DFT results

Formula, Space group, System, measured, Functional, Remark, Static dielectric constant κ
MgS4Zn3, Amm2, -, -, r²SCAN, -, 8.0
BiO8SSb5, P1, -, -, PBEsol, -, 36.4
O3PbSi, Pm-3m, -, -, PBEsol, doubtful: two programs disagree under PBEsol, 72.7
zincblende AlP, -, -1.5% biaxial strain in the (111) plane, unstrained AlP (F-43m): static permittivity 9.8 (compilation), PBEsol, -, 10.4